Calculated properties

Formula & Symmetry & Case & Functional & Mean atomic volume [Å³ per atom] & measured \\
\hline
TiMnCoGe & F4̄3m, No. 216 & - & DFT-PBEsol & 12 & - \\
NbTa₂W₃ & P4/mmm, No. 123 & - & r²SCAN+SOC & 17 & - \\
Cu6AlGa & P-6m2 & - & SCAN+rVV10 & 12 & - \\
Ag₈CuNi & Cmmm, No. 65 & +3% biaxial strain parallel to (001) & HISS & 17 & - \\
Ti4TaCo3 & P4/mmm & - & DFT-PBEsol & 14 & - \\
TePBr & P3m1, No. 156 & - & r²SCAN+D3(BJ) & 27 & - \\
V3W & Fm-3m & - & DFT-HSE06 & 14 & - \\
B20 NiSi & P2₁3, No. 198 & +1.2% axial strain in the [111] direction & AM05 & 11 & unstrained NiSi (Pnma): volume = 12.15 Å³/atom (diffraction) \\
InGa₂P₃ & I4̄m2, No. 119 & - & PET-OMat-S (machine-learned potential) & 23 & - \\
hexagonal diamond Sn & P63/mmc & - & MACE-MPA-0 (machine-learned potential) & 36 & Sn (I41/amd): volume = 27.06 Å³/atom (298 K, diffraction) \\
GeSnS3Te & P3m1 & - & rVV10 & 24 & - \\
SrPtGe3 & I4mm & +2.4% uniaxial strain along [001] & r²SCAN+SOC & 21 & - \\